Computed values

Formula; Space group; Case; Theory; Remark; Result; observed
Hf-Zr-Ru compound HfZrRu2; Fm-3m, cubic; (110) slab; RPBE; on (110), next to Hf, Ru and Zr; RPBE dissociative adsorption energy of H2O (adjacent fragments) -2.44 eV; -
Na3Mg2SbS6; C2/m; -; r2SCAN; -; "separation between the STH level and the top of the valence band 0.87 eV; hole self-trapping energy 0.26 eV"; -
Sc7In8NbF48; R-3; -; r2SCAN; the magnetic order is undecided; magnetic moment per atom 0.03 μ_B/atom; -
Sc6GeTe5; C2/m, monoclinic; (10-1) slab; r²SCAN+rVV10; -; surface energy 0.63 J m⁻²; -
Ga4TeSe3; Cm, monoclinic; elements: metals; r2SCAN; another defect is cheaper; lowest formation energy of an AB + BA antisite defect pair 3.68 eV; -
CoSi4 (cobalt silicide); I4/mmm, tetragonal; -; r2SCAN; -; "shear modulus G 100 GPa; tensile modulus 247 GPa"; -
Zr4GaC2 (zirconium gallium carbide); Cmcm, orthorhombic; F(i) defect; r2SCAN; -; "F–host binding energy for a single guest atom 3.73 eV; ΔV on adding one F atom 7.1 Å3; ΔM_tot of the cell on adding one F atom 0.00 μB"; -
ZnAlAsSe; R3m, rhombohedral; (11-20) slab, slab: large; the study of adsorption in HSE06+D4 (starting from r²SCAN's structures); -; "HSE06-D4 Ead of O 0.13 eV; HSE06-D4 Ead of S -0.23 eV; oxygen adsorption energy minus sulfur adsorption energy using HSE06 with the D4 dispersion correction 0.356 eV"; -
Ba5Sb2O2; P4/mmm; -; r2SCAN; -; "mass density 5.27 g/cm^3; energy relative to competing phases 38 meV atom⁻¹; E_coh 4.30 eV/atom"; -
NiOsSb4 (nickel osmium antimonide); P21, monoclinic; (001) slab, slab: large; r2SCAN; -; "H adsorption energy (r2SCAN) -0.50 eV; O adsorption energy (r2SCAN) 0.94 eV; hydrogen adsorption energy minus oxygen adsorption energy with the r2SCAN meta-GGA functional -1.44 eV"; -
MgAl2GeN4; Pmn21, orthorhombic; -; r2SCAN; -; heat of formation -1.18 eV/atom; -
Dy2OS2; Pnma, orthorhombic; -; r2SCAN; -; average volume per atom 19.9 Å³/atom; volume = 19.77 Å³/atom (diffraction)